1. ordered Mg<sub>0.5</sub>Zn<sub>0.5</sub>O (#8), Cm order with 54% unlike pairs: HSE06 calculated bandgap 3.5 eV; vs measured: Mg0.5Zn0.5O (alloy, P63mc): band gap 4.5 eV (film)
2. MnFe<sub>3</sub>Ni<sub>12</sub> (#123), +1.6% biaxial strain in the (001) plane, other dimensions held: MEAM (force field) strain energy 7.002 meV atom⁻¹, mean in-plane stress σ<sub>∥</sub> (positive = tensile) 5.993 GPa
3. FeCd<sub>13</sub> (#12), -1.5% uniaxial strain along [010]: PBEsol (remark: doubtful) strain energy 0.525 meV atom⁻¹
4. ordered W<sub>0.5</sub>Mo<sub>0.5</sub>S<sub>2</sub>, ultrathin sheet, +2% uniaxial strain in its plane, at right angles to a shortest lattice vector: vdW-DF-cx electron affinity (EA) 4.4 eV
5. beta-gallium mononitride: PBE Hill-averaged shear modulus G<sub>H</sub> 103.3 GPa, Young's modulus (Voigt–Reuss–Hill average) 257.8 GPa, energy relative to wurtzite 5.10 meV atom⁻¹, Poisson's ratio (Hill) 0.248, H<sub>V</sub> (empirical estimate) 15.59 GPa; vs measured: Knoop hardness 1830 kgf/mm² (zincblende); GaN (F-43m): Young's modulus 293 GPa (film, Berkovich nanoindentation); GaN (P63mc): shear modulus 123 GPa (isotropic average of measured elastic constants), Poisson's ratio 0.183 (298 K)
6. wurtzite ZnSe (P63mc), +1% biaxial strain in the (0001) plane: PET-OMAD-S+D3(BJ) (machine-learned potential) cell volume per atom 22 A^3/atom; vs measured: unstrained ZnSe (P63mc): volume 22.39 Å³/atom (diffraction)
7. L10 PtZn (P4/mmm), +1% biaxial strain in the (001) plane: LDA cell volume per atom 14 A^3/atom; vs measured: unstrained PtZn (P4/mmm): volume 14.40 Å³/atom (diffraction)
8. HfTi3O8 (Pm), -2% biaxial strain in the (001) plane: PBEsol CBM effective mass 2.23 m₀
9. ordered MgSi<sub>0.5</sub>Ge<sub>0.5</sub>O<sub>3</sub> (#146), +1% biaxial strain in the (0001) plane: LDA cell volume per atom 9 A^3/atom
10. Cs<sub>2</sub>Co<sub>3</sub>TiF<sub>12</sub> (#12): PBE+U magnetic moment per atom 0.2 μ_B/atom
11. ordered Si<sub>0.5</sub>Sn<sub>0.5</sub> (#160), -2.25% uniaxial strain along [11-20], other dimensions held: LAK density of electronic states g(E) within roughly 0.2 eV on either side of the Fermi level 0.067 states/eV per atom, strain energy 5.280 meV atom⁻¹, uniaxial tensile stress (negative in compression) -2.652 GPa
12. cesium trichlorotitanate(III) (CsTiCl<sub>3</sub>) (#194), -1.5% biaxial strain in the (0001) plane, other dimensions held: PBE (remark: doubtful: the k-mesh, or the interpolation on it, may be too coarse) largest atomic spin magnetic moment 0.893 μB
13. stannic sulfide (SnS<sub>2</sub>), ultrathin sheet, +2% biaxial strain in its plane: HSEsol calculated bandgap 2.4 eV
14. MgBi<sub>2</sub> (#63): r2SCAN density 8.584 g/cm^3, average nearest-neighbour interatomic distance 3.107 Å, unit cell dimension a 3.417 Å, lattice constant b 17.87 Å, lattice parameter c 5.602 Å, ⟨d⟩ from the Mg site to its 12 NNs 3.295 Å
15. Al<sub>3</sub>As<sub>2</sub>PO<sub>12</sub> (#5), +0.8% uniaxial strain along [001]: PBE longest center-to-vertex distance in the O coordination polyhedron 1.770 Å, ⟨ε<sub>⊥</sub>⟩ -0.184 %
16. Ti<sub>3</sub>Ta<sub>5</sub>C<sub>4</sub> (#156), -3% biaxial strain in the (0001) plane, other dimensions held: r2SCAN average nearest-neighbour interatomic distance 2.255 Å, shortest center-to-vertex distance in the Ta coordination polyhedron 2.127 Å, longest center-to-vertex distance in the Ta coordination polyhedron 2.984 Å